First-principles data

α-La2WO6, (001) biaxial strain, ε = -1.5% by HSE -> electron effective mass 1.38 m₀
ordered In0.25Ga0.75P0.5Sb0.5 (space group Cmm2, No. 35) by MACE-MPA-0 (machine-learned potential) -> θ_D from the mean sound velocity 262.1 K
tantalum rhenium silicide Ta3Re4Si (space group Pmmm, No. 47) by GGA-PBEsol -> mean atomic volume 15.3 Å³/atom
Pt4GeTe5 (space group R-3m, No. 166), (11-20) biaxial strain, ε = +2.4% by r²SCAN -> electronic density of states near the Fermi level (within about 0.2 eV) 0.475 states/eV per atom, ΔE vs. the undeformed cell 12.37 meV/atom, average of the two in-plane principal stresses (tension taken as positive) 3.568 GPa
SrB2O4 (space group Cccm, No. 66) by GGA-PBEsol -> mean atomic volume 10.7 Å³/atom; vs measured: SrB2O4 (Pbcn): volume = 12.26 Å³/atom (293 K, diffraction)
terbium copper carbide TbCuC2 (space group Amm2, No. 38) by PBEsol+U -> magnetic moment 1.52 μB per atom
CSe2 (space group Cmce), at 1.5 GPa by PBEsol+SOC -> calculated lowest direct bandgap 1.607 eV
CaScAu intermetallic (space group P-62m, No. 189) by r²SCAN -> electronic density of states near the Fermi level (within about 0.2 eV) 0.958 states/eV per atom
ordered W0.5Mo0.5Te2 (space group Cmm2, No. 35) by r2SCAN+rVV10 -> mean atomic volume 26.4 Å³/atom
EuMg2Ag4 (space group I4/mmm) by BEEF-vdW -> magnetic moment 1.01 μB per atom
zirconium molybdenum tungsten oxide ZrMoWO8 (space group Cm, No. 8), at 12 GPa by HSE12s -> calculated band-gap energy 4.57 eV
cesium silver iodide Cs3Ag2I (space group P4/mmm, No. 123) by vdW-DF2 -> ΔH_f -0.83 eV per atom
Ni2Au3CuSn6 intermetallic (space group P-31c, No. 163) by vdW-DF-cx (remark: doubtful: it includes the strain energy of another functional's geometry) -> ΔH_f -0.12 eV per atom
ordered Si0.5Ge2.5N4 (space group Pm, No. 6), shear strain of +3.6% between the [001] and [010] directions by evGW0@r2SCAN -> calculated lowest direct bandgap 4.818 eV
ordered Mg0.25Hg0.5Zn0.25Te (space group R3m, No. 160) by WC -> mean atomic volume 32.2 Å³/atom
ordered Hf0.5Zr0.5SiO4 (space group P-42m, No. 111) by WC -> ΔH_f -2.66 eV per atom
cubic LaGaO3 by HSE -> calculated lowest direct bandgap 5.010 eV, median energy of optical transitions 9.685 eV; vs measured: LaGaO3 (orthorhombic perovskite, Pnma): band gap = 4.4 eV
VWGe4 (space group C2/m), -0.8% biaxial strain in the (100) plane by GGA-PBEsol -> mean atomic volume 14.5 Å³/atom
barium lanthanum tantalum oxide Ba2LaTaO6 (space group R-3, No. 148), ε = +1.5% along [1-100], all other strain components zero by GGA-PBEsol -> calculated lowest direct bandgap 3.684 eV
MgCoC4N4Se4 (space group I-4, No. 82) by MACE-MPA-0 (machine-learned potential) -> ΔH_f 0.10 eV per atom
La2TaNbO8 (space group C2) by SCAN -> calculated band-gap energy 4.25 eV
Mn4GaSn (space group Cmmm) by r²SCAN -> electronic density of states near the Fermi level (within about 0.2 eV) 0.922 states/eV per atom
PbCd3S4 (space group Pm), +0.75% biaxial strain in the (001) plane by HSE -> calculated band-gap energy 1.66 eV
ZrTa3Si3Ge (space group Pm, No. 6) by SG4 -> ΔH_f -0.58 eV per atom